Calculations on Y2TaNbO8 (space group P1) with GGA-PBEsol yield a volume of 11.7 A^3/atom.

Calculations on TiNbO4 (space group I-4m2) with r²SCAN yield a volume of 12.4 A^3/atom.

With r²SCAN, we obtain for In5AlP6 (space group Pmm2) a volume of 24.8 A^3/atom.

With PET-OMAD-S+D3(BJ) (machine-learned potential), we obtain for BiSbTe3 (space group C2/m) a volume of 30.6 A^3/atom.

Calculations on SrZnPF (space group P4/nmm) with PET-OMat-S (machine-learned potential) yield a volume of 18.6 A^3/atom. In the lab, it shows a volume of 18.31 Å³/atom (diffraction).

Calculations on ordered In0.5Ga0.5N (space group P3m1) with GGA-PBEsol yield a volume of 13.4 A^3/atom.

Calculations on Al2InGaSb4 (space group P-42m) with PET-OMAD-S (machine-learned potential) yield a volume of 30.2 A^3/atom.

With MACE-MPA-0 (machine-learned potential), we obtain for wolframite-type ScTaO4 a volume of 12.0 A^3/atom.

Calculations on Ti2WMoSi4 (space group Pmm2) with r²SCAN yield a volume of 14.6 A^3/atom.

With GGA-PBE, we obtain for ordered Zr0.5Ti0.5C (space group P4/mmm) a volume of 11.7 A^3/atom.

Calculations on ordered W0.5Mo0.5Si2 (space group C2/m) with GGA-PBE yield a volume of 13.7 A^3/atom.

With SevenNet-l3i5+D3(BJ) (machine-learned potential), we obtain for zinc-blende AlP (space group F-43m) a volume of 20.2 A^3/atom.

Calculations on BaPtSi3 (space group I4mm) with GGA-PBEsol yield a volume of 19.3 A^3/atom.

With SCAN, we obtain for A15 Nb3Al (space group Pm-3n) a volume of 17.2 A^3/atom.

With GGA-PBE, we obtain for NiFe (space group C2/m) a volume of 11.4 A^3/atom. In experiments on NiFe (P4/mmm), the volume is 11.49 Å³/atom (diffraction).

Calculations on CdMgHg2STe3 (space group Pm) with r2SCAN+D4 yield a volume of 31.9 A^3/atom.

With r²SCAN, we obtain for NiPt2Pd3Si3 (space group Amm2) a volume of 13.8 A^3/atom.

Calculations on ordered Cd0.75Zn0.25Te (space group Cm) with bond-order (force field) yield a volume of 32.3 A^3/atom.

With GGA-PBE, we obtain for In2Al2P3As (space group Pmm2) a volume of 24.1 A^3/atom.

With GGA-PBEsol, we obtain for V2RhCoGe2 (space group Pmn2_1) a volume of 13.3 A^3/atom.

With LDA, we obtain for WS3 (space group Pm-3m) a volume of 24.3 A^3/atom.

Calculations on Li4Al3GaO8 (space group C2) with GGA-PBEsol yield a volume of 10.8 A^3/atom.

With SevenNet-l3i5 (machine-learned potential), we obtain for ordered In0.8Ga0.2As (space group R3m) a volume of 28.5 A^3/atom.

Calculations on Lu4SeS3 (space group Pm-3m) with r²SCAN yield a volume of 20.0 A^3/atom.

Calculations on Sn3SeTe2 (space group P-3m1) with GGA-PBE yield a volume of 31.1 A^3/atom.

With SevenNet-l3i5 (machine-learned potential), we obtain for chalcopyrite AgGaS2 a volume of 22.2 A^3/atom. Measurements on it find a volume of 21.15 Å³/atom (diffraction).

Calculations on Sr4Bi2O (space group I4/mmm) with GGA-PBE yield a volume of 32.3 A^3/atom.

With MACE-MPA-0 (machine-learned potential), we obtain for TaNO (space group C2/m) a volume of 13.9 A^3/atom. As measured, it has a volume of 13.51 Å³/atom (diffraction).

Calculations on TiSnSi2O8 (space group Pm) with rigid-ion Morse (force field) yield a volume of 9.7 A^3/atom.

With r²SCAN, we obtain for spinel CdAl2S4 a volume of 19.5 A^3/atom. In experiments on CdAl2S4 (I-4), the volume is 22.82 Å³/atom (diffraction).

With PET-MAD-S 1.6 (machine-learned potential), we obtain for LaRu3Si2 (space group P6/mmm) a volume of 16.7 A^3/atom. When LaRu3Si2 (P63/m) is measured, the volume is 16.55 Å³/atom (diffraction).

Calculations on Y2O3 (space group R-3c) with GGA-PBE yield a volume of 14.7 A^3/atom. In experiments on Y2O3 (Ia-3), the volume is 14.89 Å³/atom (diffraction).